* hexagonal diamond Sn (space group P63/mmc): LDA shear modulus (Hill average) 24.37 GPa, Young's modulus (Hill average) 62.19 GPa, elastic constant C11 82.25 GPa, elastic constant C12 32.48 GPa, elastic constant C13 22.95 GPa, elastic constant C33 94.91 GPa [observed: Sn (body-centred tetragonal, I41/amd): Young's modulus 55 GPa; Sn (β (tetragonal), I41/amd): shear modulus 20.6 GPa]
* Zn2Cd2S3Te (space group Pmmm, #47): LDA theoretical band gap 0.0 eV
* MnRu3Si3 (manganese ruthenium silicide) (space group Pnma, #62): PBE net magnetic moment 0.3 μB per atom
* intermetallic Au2AlSn (space group P-6m2, #187), -0.75% uniaxial strain along [0001]: WC density of states within about 0.2 eV of the Fermi level 0.285 states/eV per atom, mean Fermi velocity 10.73 10⁵ m/s
* pyrochlore Nb2Cd2O7: PBE volume 13 Å³ per atom [observed: volume 12.67 Å³/atom (diffraction)]
* SrCaRu2O6 (space group I-42m): PBEsol net magnetic moment 0.3 μB per atom
* Ti8Ge7C (space group F-43m): PET-OMat-S (machine-learned potential) volume 22 Å³ per atom
* intermetallic Ru5Cu2Al7 (space group P4/mmm, #123), +1.6% biaxial strain in the (001) plane: PBEsol volume 13 Å³ per atom
* ordered NiGe0.5Si0.5 (space group Pmn21, #31): SCAN density of states within about 0.2 eV of the Fermi level 0.244 states/eV per atom
* intermetallic MoRu2Ir2Al4 (space group P3m1, #156), +3% uniaxial strain along [0001], other dimensions held: SCAN theoretical band gap 0.0 eV
* CuO (copper oxide) (space group P42/mmc, #131), +2.4% biaxial strain in the (001) plane, other dimensions held: PBEsol mean distance to the nearest neighbour 1.956 Å, shortest distance from Cu to its first shell of neighbours 1.956 Å, longest distance from Cu to its first shell of neighbours 1.956 Å
* ordered W0.5Mo0.5O3 (space group P4mm, #99), -2.4% biaxial strain in the (001) plane: PET-OMat-S (machine-learned potential) volume 14 Å³ per atom
* hexagonal TiB2, -2% biaxial strain in the (11-20) plane: r2SCAN (remark: without LO-TO splitting) highest zone-center phonon frequency 947 cm⁻¹
* ordered Sn0.75Si0.25Se2 (space group P-3m1, #164), -0.75% biaxial strain in the (0001) plane: PBE+D3(BJ) lattice constant a 3.714 Å, lattice constant c 24.22 Å, density 5.831 g/cm³, mean distance to the nearest neighbour 2.658 Å, shortest distance from Se to its first shell of neighbours 2.549 Å, longest distance from Se to its first shell of neighbours 2.695 Å
* AgSbCl4 (space group C2/m, #12), +1% biaxial strain in the (100) plane: PBE0 theoretical smallest direct gap 3.538 eV
* K6MnO4 (potassium manganese oxide) (space group P63mc, #186): PBEsol formation energy -1.2 eV per atom
* ordered W0.25Mo0.75O3 (space group Pm, #6), +2.4% biaxial strain in the (001) plane, other dimensions held: rVV10 mean distance to the nearest neighbour 1.790 Å, shortest distance from W to its first shell of neighbours 1.712 Å, longest distance from W to its first shell of neighbours 2.216 Å
* ordered Sn0.5Ge2.5Pb2 (space group I-4, #82): PET-OMAD-S (machine-learned potential) bulk modulus 43 GPa
* Co (space group Fd-3m, #227): PBEsol bulk modulus 222 GPa [observed: Co (P63/mmc): bulk modulus 191.4 GPa (300 K)]
* Pb8C7Ge (space group P3m1, #156), at 2 GPa: PBE density of states within about 0.4 eV of the Fermi level 0.185 states/eV per atom
* HgZnBiI (mercury zinc bismuth iodide) (space group P3m1, #156): PET-MAD-S 1.6+D3(BJ) (machine-learned potential) bulk modulus 30 GPa
* GaB3N3P (space group P3m1, #156): HSE06@PBE theoretical band gap 1.4 eV
* Ba2ZrPbO6 (barium zirconium lead oxide) (space group I4/m, #87): r2SCAN mean electron effective mass 0.37 electron masses
* Ta9Co2S6 (tantalum cobalt sulfide) (space group P-62m, #189), +1.5% biaxial strain in the (0001) plane: WC density of states within about 0.4 eV of the Fermi level 0.494 states/eV per atom
* LiAlO2 (space group P3m1): optB88-vdW formation energy -2.8 eV per atom [observed: LiAlO2 (phase not stated): formation enthalpy -284.5 kcal/mol]
* Pb2TiZrO6 (lead titanium zirconium oxide) (space group P4/mmm, #123): r2SCAN volume 13 Å³ per atom
* fluorite CaF2, +2% biaxial strain in the (001) plane: r2SCAN lowest optical phonon at the zone centre (negative if imaginary) 251.1 cm⁻¹
* Ge2Sb2Te5 (space group Cm, #8), +1.2% biaxial strain in the (100) plane: PET-OMAD-S (machine-learned potential) energy relative to the unstrained cell 2.428 meV/atom, mean in-plane stress, positive in tension 1.067 GPa
* Ta3VSe10 (tantalum vanadium selenide) (space group Cm, #8), -1% biaxial strain in the (001) plane: PBEsol density of states within about 0.4 eV of the Fermi level 0.533 states/eV per atom, energy relative to the unstrained cell 1.297 meV/atom, mean in-plane stress, positive in tension -0.651 GPa
* C14 Laves phase Fe2Nb: PBE net magnetic moment 0.7 μB per atom
* AsGa2AlN4 (space group P-4m2, #115): PBEsol volume 12 Å³ per atom
* Sr2SbNbTe6 (space group P-3m1, #164): PBEsol formation energy -0.6 eV per atom